crystal, space group, system, method, result, experiment
CuAu-type IrNb, -, -1% uniaxial strain along [001], DFT (r2SCAN), lattice constant a 2.870 Å; lattice constant c 3.837 Å; density 14.98 g/cm³; mean distance to the nearest neighbour 2.793 Å; shortest distance from Nb to its first shell of neighbours 2.793 Å; longest distance from Nb to its first shell of neighbours 2.870 Å, "unstrained IrNb (L1_0, P4/mmm): density = 15.2 g/cm³; unstrained IrNb (P4/mmm): a = 2.848, c = 3.863 Å (diffraction)"
Cs4Au2SbP, Amm2, -, hybrid DFT (HSE06), computed band gap 1.6 eV, -
MgTe, F-43m, -3% uniaxial strain along [111], DFT (LDA), "median energy of the optical transitions 4.854 eV; energy relative to the unstrained cell 4.065 meV/atom; uniaxial stress, positive in tension -1.290 GPa", -
tetragonal Ca3Sr2Ba, P4/mmm, +1% biaxial strain in the (100) plane, DFT (r2SCAN), lattice constant c 13.70 Å; density 2.340 g/cm³; mean distance to the nearest neighbour 4.028 Å; shortest distance from Sr to its first shell of neighbours 4.003 Å; longest distance from Sr to its first shell of neighbours 4.804 Å; strain normal to the (100) plane -1.901 %, -